| Formula | Space group | System | Theory | Remark | Calculated electronic band gap [eV] | lab value |
|---|---|---|---|---|---|---|
| PtRe2O6 | P-31m, trigonal | - | hybrid DFT (HSE06) | - | 0.92 | - |
| Be11CrO12 | P42/mmc, tetragonal | - | r2SCAN+U | - | 2.47 | - |
| Bi2AsS2 | C2/m, monoclinic | - | hybrid DFT (HSE06) | - | 0.68 | - |
| magnesium tellurite molybdate | P21212, orthorhombic | - | DD-RSH-CAM with spin-orbit coupling | - | 5.21 | - |
| Y2S3 | P-4m2 | - | hybrid DFT (HSE06) | - | 1.20 | Y2S3 (monoclinic, P21/m): band gap = 2.58 eV |
| lithium indium ditelluride | Pna21, orthorhombic | - | hybrid DFT (HSE06) | - | 2.35 | LiInTe2 (chalcopyrite, I-42d): band gap = 1.46 eV |
| GaAl3Sb4 | P-43m, cubic | - | DD-RSH-CAM with spin-orbit coupling | - | 1.01 | - |
| Sr4Be2GeSi3O14 | Cm | - | hybrid DFT (HSE06) | - | 6.35 | - |
| NiMnO3 | R3c, rhombohedral | - | r2SCAN+U | - | 0.47 | NiMnO3 (rhombohedral, R-3): band gap = 2.2 eV (nanostructure, UV-visible absorption) |
| PbZnO2 | Cmcm, orthorhombic | - | hybrid DFT (HSE06) | - | 3.45 | - |
| Pb12Bi2Se15 | I4/m | - | r2SCAN+rVV10 | - | 0.73 | - |
| Nb6IrSi | Pm-3, cubic | - | DFT (r2SCAN) | - | 0.00 | - |
| Lu2ZrO5 | Cmc21, orthorhombic | start: r²SCAN | GW (G0W0@r2SCAN) | - | 6.54 | - |
| TlGaO3 | P63/mmc | - | G0W0 with spin-orbit coupling | - | 1.70 | - |
| CdZnGe2P4 | I-4 | - | HSE06+D3 | - | 1.96 | - |
| antiperovskite Li3HTe | - | - | hybrid DFT (HSE06) | - | 3.62 | - |
| Ti4In2B2C | R-3m | - | DFT (r2SCAN) | - | 0.00 | - |
| AuGe2 | Pbca | - | rev-vdW-DF2 | - | 0.00 | - |
| CaEuCdSb2 | Cmc21, orthorhombic | - | r2SCAN+rVV10 | - | 0.00 | - |
| Na2InRhS4 | R-3m, rhombohedral | - | r2SCANh | - | 2.21 | - |
| LiAuGa2Te4 | P-4m2, tetragonal | - | r2SCAN+rVV10 | - | 0.06 | - |
| K3V5O14 | P-1 | - | hybrid DFT (HSE06) | - | 3.67 | - |
| SmAc3Be4O10 | P1, triclinic | - | DFT (r2SCAN) | 4f levels left out | 4.88 | - |
| MgSi2B6 | R3m | - | DFT (r2SCAN) | - | 2.40 | - |